DFT results

Hf2YKO6 in Amm2 | MACE-MPA-0 (machine-learned potential) (remark: without LO-TO splitting) | highest Γ-point phonon frequency: 776 1/cm
Ru4GeSi3 in R3, -1% biaxial strain in the (0001) plane | PET-OMAD-S (machine-learned potential) (remark: without LO-TO splitting) | highest Γ-point phonon frequency: 435 1/cm
half-Heusler PtTiGe in F-43m, +1.6% biaxial strain in (001), no Poisson relaxation | PBEsol (remark: without LO-TO splitting) | highest Γ-point phonon frequency: 235 1/cm
Al2Cu2S3Se in C2 | PET-OMat-S (machine-learned potential) (remark: without LO-TO splitting) | highest Γ-point phonon frequency: 420 1/cm
ZnO in F-43m, +1.6% uniaxial strain along [111], other dimensions held | PET-MAD-S 1.6+D3(BJ) (machine-learned potential) (remark: without LO-TO splitting) | highest Γ-point phonon frequency: 387 1/cm [measured: unstrained ZnO (P63mc): highest zone-centre phonon 551.7 cm⁻¹ (single crystal, 10 K, inelastic neutron scattering)]
KCuH2O2 in C2 | LDA (remark: without LO-TO splitting) | highest Γ-point phonon frequency: 3400 1/cm
CdNaP in P6_3mc | LDA (remark: without LO-TO splitting) | highest Γ-point phonon frequency: 292 1/cm
ScInN2 in R-3m | SevenNet-0 (machine-learned potential) (remark: without LO-TO splitting) | highest Γ-point phonon frequency: 532 1/cm
Ni2Pt3RhFe2 in Cmmm | SevenNet-0 (machine-learned potential) (remark: without LO-TO splitting) | highest Γ-point phonon frequency: 223 1/cm
layered CoLiO2 in R-3m | BLYP (remark: without LO-TO splitting) | highest Γ-point phonon frequency: 553 1/cm [measured: highest zone-centre phonon 595 cm⁻¹ (rhombohedral layered, Raman spectroscopy)]
NiCo4Fe5 in P4/mmm | EAM (force field) (remark: without LO-TO splitting) | highest Γ-point phonon frequency: 286 1/cm
TaMo4CN4 in P-6m2 | PET-OMAD-S (machine-learned potential) (remark: without LO-TO splitting) | highest Γ-point phonon frequency: 649 1/cm
B2NP in R3m | GFN1-xTB (tight binding) (remark: without LO-TO splitting) | highest Γ-point phonon frequency: 953 1/cm
CrTiSr2O6 in P4/mmm | SevenNet-0 (machine-learned potential) (remark: without LO-TO splitting) | highest Γ-point phonon frequency: 523 1/cm
Co8PdMg3 in P-4m2 | SevenNet-l3i5 (machine-learned potential) (remark: without LO-TO splitting) | highest Γ-point phonon frequency: 318 1/cm
MoCrS4 in P-6m2, +2.4% biaxial strain in the (0001) plane, other dimensions held | PBE+D3(BJ) (remark: without LO-TO splitting) | highest Γ-point phonon frequency: 484 1/cm
NbCuCoAg in Pmmm | MACE-MPA-0 (machine-learned potential) (remark: without LO-TO splitting) | highest Γ-point phonon frequency: 229 1/cm
ZnCu3Mg2 in R-3m | MACE-MPA-0 (machine-learned potential) (remark: without LO-TO splitting) | highest Γ-point phonon frequency: 279 1/cm
NiBrI, sheet, on the lattice of NiClI | PBEsol (remark: without LO-TO splitting) | highest Γ-point phonon frequency: 196 1/cm
rock-salt YbSe in Fm-3m, +1% biaxial strain in the (001) plane | PBEsol (remark: without LO-TO splitting) | highest Γ-point phonon frequency: 141 1/cm
CsCl-type LiAg in Pm-3m, -1% uniaxial strain along [110] | PBEsol (remark: without LO-TO splitting) | highest Γ-point phonon frequency: 344 1/cm
Nb3TaP4 in C2, +3% biaxial strain in (001), no Poisson relaxation | PET-OMat-S (machine-learned potential) (remark: without LO-TO splitting) | highest Γ-point phonon frequency: 357 1/cm
Al2InSb3 in P3m1, uniaxial ε_[1-100] = +1.5%, ε⊥ = 0 | PET-OMAD-S (machine-learned potential) (remark: without LO-TO splitting) | highest Γ-point phonon frequency: 311 1/cm
rock-salt InN in Fm-3m | PBE (remark: without LO-TO splitting) | highest Γ-point phonon frequency: 251 1/cm [measured: InN (F-43m): highest zone-centre phonon 457 cm⁻¹ (film, Raman scattering)]